tantalum niobium nitride Ta₂NbN₃ (P-62c, No. 190), neutral Ta on the Nb site, 36 atoms per supercell
functional: GGA-PBEsol
mean outward displacement of first-shell atoms from the defect site: -0.010 Å
largest displacement of a host atom: 0.010 Å

tetragonal TlInTe₂ (I4/mcm, No. 140)
functional: r²SCAN
cell volume per atom: 33.8 Å3/atom
measured: volume = 32.38 Å³/atom (diffraction)

ordered Zr₀.₄Ti₀.₆N (C2/m, No. 12), (001) slab, t_film = 14.6 Å
functional: GGA-PBE
remark: doubtful: it includes the strain energy of another functional's geometry
surface energy γ: 1.82 J/m^2

Ge1 Hf1 O8 Si2 (P-1, No. 2)
functional: DFT-LDA
mh* (harmonic average over directions): 1.577 mₑ
formation energy referenced to the C2/m phases of Si₃GeO₈ and Hf₃GeO₈: 67.46 meV atom⁻¹

ordered InSe₀.₅S₀.₅ (R3m, No. 160)
functional: PET-MAD-S 1.6+D3(BJ) (machine-learned potential)
minimum optical phonon frequency ω_min at the Γ point (imaginary modes negative): 20.51 cm⁻¹

SrZrO3 (Pnma), (001) surface, 8.6 Å film
functional: GGA-PBEsol
surface energy γ: 1.24 J/m^2

CdCl2-type CoCl₂, 2D form, 2L
functional: PBEsol0
net spin moment: 1.00 μB/atom

β-Si₃N₄, C substitutional on N (site 2 of 2), on 1 of 16 sublattice sites
functional: DFT-LDA
calculated largest eigenvalue gap in the neighborhood of the Fermi level: 2.519 eV
calculated energy separation between the highest filled and lowest empty states: 0.091 eV
measured: undoped Si3N4 (amorphous): band gap = 5.0 eV (stoichiometric)

Ge2PBr, sheet
functional: GGA-PBE
electron affinity χ: 3.91 eV

SrGeTeS6 (P312), (11-20) surface, 6.3 Å film
functional: GGA-PBE
remark: doubtful: the cells may differ in a second way, such as a distortion that only some of them made, so their differences needn't come from the stated change
electron affinity χ: 4.54 eV

thallium gallium telluride TlGaTe₂ (I4/mcm, No. 140), (100) slab, t_film = 4.2 Å
functional: HSE06@PBE
E_vac − E_VBM: 5.56 eV

Bi1 In2 Sb1 (P4mm, No. 99), 2D form, 2L
functional: vdW-DF-cx
remark: doubtful
density of electronic states g(E) within roughly 0.2 eV on either side of the Fermi level: 0.268 states/eV per atom

rocksalt PbS
functional: GW (G₀W₀@PBE)
calculated E_gap: 0.59 eV
measured: band gap = 0.41 eV (powder, diffuse reflectance)

intermetallic MgCuSn (F-43m, No. 216)
functional: GGA-PBEsol
density of electronic states g(E) within roughly 0.4 eV on either side of the Fermi level: 0.327 states/eV per atom

BAlN2 (P3m1), (11-20) surface, 7.1 Å film
functional: HSE
electron affinity χ: 2.15 eV

alpha-PtO₂ (P-3m1, No. 164), 2D form, 2L
functional: revTPSS
E_vac − E_VBM: 7.01 eV

Al2 As1 Ga3 Sb4 (Cm, No. 8)
functional: SevenNet-0 (machine-learned potential)
Debye temperature (elastic): 212.5 K

intermetallic CoPd (R-3m, No. 166), (10-10) slab, t_film = 6.2 Å
functional: MEAM (force field)
surface energy γ: 2.01 J/m^2

rock-salt HfC (Fm-3m), (001) surface, 13.9 Å film
functional: RPBE
density of electronic states g(E) within roughly 0.2 eV on either side of the Fermi level: 0.127 states/eV per atom

gallium oxide Ga₂O₃, thin film exposing the (0001) face, around 9 angstroms thick, outermost gallium swapped out for aluminum
functional: GGA-PBE
E_vac − E_VBM: 6.83 eV

Ti2CN (P4/mmm), (110) surface, 8.5 Å film
functional: PW91
calculated E_gap: 0.00 eV

Al4 S1 Se2 Te1 (P3m1, No. 156), Si substitutional on Al (site 4 of 4), (0001) biaxial strain ε∥ = +0.75% (ordered-cell indexing), 1 of 16 sublattice sites
functional: PBE+D3(BJ)
remark: doubtful
total magnetization of the cell: 0.334 Bohr magnetons
maximum local spin moment: 0.033 Bohr magnetons

intermetallic Ag₂Al₃ (C2/m, No. 12), (001) slab, t_film = 15.0 Å
functional: RPBE
remark: doubtful: it includes the strain energy of another functional's geometry
surface energy γ: 0.91 J/m^2

SnSi2 (I41/amd), (101) surface, 8.0 Å film, hydrogen-capped
functional: GGA-PBE
calculated E_gap: 0.75 eV